[DFT (r2SCAN)] silver(I) perrhenate [I41/a]: mean atomic volume = 13.9 Å³/atom [expt.: volume 14.18 Å³/atom (297 K, diffraction)]
[r2SCAN+rVV10] ZrSn2F8 [C2/m]: mean atomic volume = 16.7 Å³/atom
[r2SCAN+rVV10] BiSbOS2 [P4/nmm]: mean atomic volume = 20.8 Å³/atom
[DFT (r2SCAN)] ditantalum pentoxide [I-4m2]: mean atomic volume = 13.9 Å³/atom [expt.: Ta2O5 (Pmmm): volume 12.73 Å³/atom (diffraction)]
[DFT (r2SCAN)] lead zirconate titanate 50/50 [P4mm]: mean atomic volume = 13.8 Å³/atom
[DFT (r2SCAN)] NaMg4AlP4 [C2/m], no spin: mean atomic volume = 19.9 Å³/atom
[r2SCAN+D4] CH3O2N [P-1]: mean atomic volume = 8.9 Å³/atom
[DFT (r2SCAN)] YbCuSb [P63/mmc]: mean atomic volume = 22.3 Å³/atom
[DFT (r2SCAN)] GaBO2Te [C2]: mean atomic volume = 20.0 Å³/atom
[DFT (r2SCAN)] LiBaPt [P-6m2]: mean atomic volume = 25.7 Å³/atom
[hybrid DFT (HSE06)] sodium tetrathioantimonate [I-43m]: mean atomic volume = 23.4 Å³/atom [expt.: Na3SbS4 (P-421c): volume 23.39 Å³/atom (diffraction)]
[DFT (r2SCAN)] Ba2Sr2Ti3GeO12 [R-3m]: mean atomic volume = 12.9 Å³/atom